How well do first-principles methods describe HfCo2Ga (Fm-3m)?

Lattice constant a. In the lab it is 6.032 Å (298 K). Calculations give 5.939 Å with GGA-PBEsol and 5.987 Å with r²SCAN.

Net moment. Experiment gives 0.15 μB (saturation moment per atom). Calculations give 0.252 μB/atom with BEEF-vdW, 0.247 μB/atom with GGA-PBEsol, 0.76 μB/atom with HISS, 0 μB/atom with r²SCAN, 0 μB/atom with DFT-LDA, 0.235 μB/atom with AM05, 0.246 μB/atom with SOGGA, 0.735 μB/atom with HSE, 0.789 μB/atom with HSE12, 0.257 μB/atom with r2SCAN+SOC, 0.251 μB/atom with TPSS, 0.258 μB/atom with SCAN+rVV10, 0.207 μB/atom with LDA (VWN) and 0.251 μB/atom with revTPSS.